First-principles data

Task: estimate the optB88-vdW result for ordered Sn₀.₅Ge₀.₅Se₀.₅Te₀.₅ (P4mm) (+3% uniaxial strain along [100]) (remark: doubtful: so small a gap may close between the k-points).
Answer: theoretical band-gap energy 0.09 eV

Q: What does PBE+D3(BJ) give for ordered In₀.₅Ga₀.₅S (P6̄m2) (on the lattice of InGaSe2)?
A: The theoretical band-gap energy is 0.52 eV.

Task: estimate the PBE result for Hf₂ZrNbO₈ (Pmm2) (+1% biaxial strain in the (001) plane).
Answer: theoretical band-gap energy 0.00 eV

Task: estimate the HSEsol result for SrScCuS₃ (Cmcm) (on the lattice of SrLuCuS3).
Answer: theoretical band-gap energy 1.95 eV
Measurements on unstrained SrScCuS3 (Cmcm) find a band gap of 2.24 eV (powder, diffuse reflectance).

Q: What does LDA give for Pt₃TeSSe₄ (Cm)?
A: The theoretical band-gap energy is 0.00 eV.

Q: What does LDA (VWN) give for HfTiVN₃ (C2)?
A: The theoretical band-gap energy is 0.00 eV.

Q: What does PBE give for Co₂AgAl (P6̄m2)?
A: The theoretical band-gap energy is 0.00 eV.

Q: What does r2SCAN give for ordered Hf₀.₂₅Zr₀.₅Ti₀.₂₅O₂ (P4̄2m)?
A: The theoretical band-gap energy is 3.94 eV.

Task: estimate the PBEsol result for K₃TaNb₂O₉ (P4mm) (+3% uniaxial strain along [110], other dimensions held).
Answer: theoretical band-gap energy 1.43 eV

Q: What does PBEsol give for Nb6CdIn (Pm-3)?
A: The theoretical band-gap energy is 0.00 eV.

Task: estimate the r2SCAN+rVV10 result for ZnSiO₃ (Imm2) (started as Cm).
Answer: theoretical band-gap energy 3.22 eV

Task: estimate the HSE06 result for YTaO₄ (P2/c).
Answer: theoretical band-gap energy 5.71 eV
Experiment gives YTaO4 (P2/c) an optical gap of 5.1 eV (at an unstated temperature, from absorption and luminescence, on a powder).

Q: What does HSE06 give for ordered AlP₀.₂₅As₀.₇₅ (Amm2)?
A: The theoretical band-gap energy is 2.08 eV.

Task: estimate the LAK result for rhombohedral alite (Ca₃SiO₅).
Answer: theoretical band-gap energy 3.66 eV

Q: What does HSE06 give for 2H-CuInO₂ (P6₃/mmc) (+3.6% biaxial strain in the (0001) plane)?
A: The theoretical band-gap energy is 1.39 eV.

Task: estimate the GW (G0W0@PBE) result for tetragonal BaTiO₃ (-1% uniaxial strain along [100]).
Answer: theoretical band-gap energy 3.40 eV
Experiment gives unstrained BaTiO3 (perovskite, P4mm) a band gap of 3.3 eV (approximate).